1. cadmium dichloride (CdCl2) in R-3m: HSE06@PBE calculated energy band gap 4.75 eV; vs observed: band gap 6.4 eV (single crystal, near-normal-incidence reflectance)
2. SiC in P-6m2: HSE calculated energy band gap 2.36 eV; vs observed: SiC (4H, P63mc): band gap 3.28 eV (300 K)